{"formula": "InAsS3", "case": "2D sheet", "xc": "vdW-DF3-opt2", "EA [eV]": 4.99}
{"formula": "tetragonal CdFe2O4", "sg": "I41/amd", "case": "point defect F_i⁰, 28-atom cell, from the pure elements", "xc": "r2SCAN+rVV10", "energy of formation [eV]": -0.90}
{"formula": "monoclinic RuOs2Pd4", "sg": "C2/m", "xc": "r²SCAN", "volume [Å³/atom]": 14.4}
{"formula": "monoclinic Cu2CdSnSeTe3", "sg": "Cm", "xc": "HSE", "remark": "doubtful: it includes the strain energy of another functional's geometry", "heat of formation [eV/atom]": -0.38}
{"formula": "ZrF4", "sg": "P21/c", "case": "(001) surface, 7.7 Å film", "xc": "HSE", "calculated minimum direct band gap [eV]": 7.177}
{"formula": "rhombohedral Ga2Al2NP3(11-20) slab", "sg": "R3m", "case": "5.5 Å film", "xc": "HSE", "surface energy per unit area [J m⁻²]": 0.73}
{"formula": "MnFe3Ni4", "sg": "P2/m", "xc": "r²SCAN", "mean density of states in a window of roughly ±0.4 eV centred on E_F [states/eV per atom]": 0.598, "spin polarisation in the vicinity of the Fermi level [%]": -48.13, "max. atomic spin moment m_s [Bohr magnetons]": 3.435}
{"formula": "hexagonal KV3Sb5", "sg": "P6/mmm", "case": "point defect v_Sb⁰ (3-fold site), 27-atom cell", "xc": "optB88-vdW", "mean density of states in a window of roughly ±0.4 eV centred on E_F [states/eV per atom]": 0.476}
{"formula": "Ge3Si", "sg": "P3m1", "xc": "HISS", "calculated largest spacing between adjacent energy levels near the Fermi level [eV]": 0.928, "calculated HOMO-LUMO gap [eV]": 0.928}
{"formula": "Cu3AsS4", "sg": "Pmn21", "case": "W substituting for As, 1 in 4", "xc": "r²SCAN", "remark": "doubtful: a missing or small moment may come from starting with too little spin, or none", "calculated HOMO-LUMO gap [eV]": 0.000}
{"formula": "cubic CrRh3(311) slab", "sg": "Pm-3m", "case": "6.8 Å film", "xc": "LDA", "vacuum work function [eV]": 4.89}
{"formula": "tetragonal FeCoPt(100) slab", "sg": "I4mm", "case": "5.3 Å film", "xc": "MACE-MPA-0 (machine-learned potential)", "surface energy per unit area [J m⁻²]": 1.84}
{"formula": "monoclinic BaSnO3(001) slab", "sg": "C2/c", "case": "11.0 Å film", "xc": "BLYP", "calculated E_gap [eV]": 1.97, "experimental value": "bulk BaSnO3 (perovskite, Pm-3m): band gap 3.1 eV"}
{"formula": "VPt3", "sg": "Pm-3m", "case": "Ni substituting for Pt, 1 in 24", "xc": "PET-OMat-S (machine-learned potential)", "substitution energy [eV]": 0.24}
{"formula": "Ru2RhAl3", "sg": "P-3m1", "case": "(10-10) surface, 18.2 Å film", "xc": "LDA", "mean density of states in a window of roughly ±0.2 eV centred on E_F [states/eV per atom]": 0.634}
{"formula": "monoclinic Nb2Mo3Se10", "sg": "Cm", "case": "2D sheet, 1 layer", "xc": "rVV10", "heat of formation [eV/atom]": -0.58}
{"formula": "PbSbO2I", "sg": "Cmcm", "case": "(100) surface, 5.7 Å film", "xc": "HSE", "calculated minimum direct band gap [eV]": 2.425, "experimental value": "bulk PbSbO2I (alloy, I4/mmm): band gap 2.48 eV (UV/Vis diffuse reflectance)"}
{"formula": "tetragonal BaPd3Ga4", "sg": "P4/mmm", "xc": "HSE", "elastic stiffness coefficient c33 [GPa]": 98.28, "elastic stiffness coefficient c44 [GPa]": 20.94, "isotropic Poisson ratio (VRH)": 0.393}
{"formula": "MgPd5", "sg": "R32", "case": "Ag substituting for Pd (next to 2 Mg and 10 Pd), 1 in 20", "xc": "GGA-PBEsol", "mean density of states in a window of roughly ±0.4 eV centred on E_F [states/eV per atom]": 1.169}
{"formula": "tetragonal Zr2Rh2In(100) slab", "sg": "P4/mbm", "case": "11.2 Å film", "xc": "HSE", "calculated E_gap [eV]": 0.00}
{"formula": "orthorhombic InAlAsSb(110) slab", "sg": "Pmn21", "case": "15.0 Å film", "xc": "GGA-PBEsol", "surface energy per unit area [J m⁻²]": 0.50}
{"formula": "monoclinic In2Al5As7", "sg": "Cm", "case": "point defect V_Al⁰ (site 5 of 5), 42-atom cell, from the pure elements", "xc": "r2SCAN+D4", "energy of formation [eV]": 4.52}
{"formula": "tetragonal FePtNi2", "sg": "I-4m2", "xc": "GGA-PBEsol", "heat of formation [eV/atom]": -0.14}
{"formula": "trigonal Au4Ga3Sb3", "sg": "P3m1", "case": "point defect Zn_Au (site 3 of 4), 1 in 12", "xc": "GGA-PBEsol", "mean density of states in a window of roughly ±0.4 eV centred on E_F [states/eV per atom]": 0.364}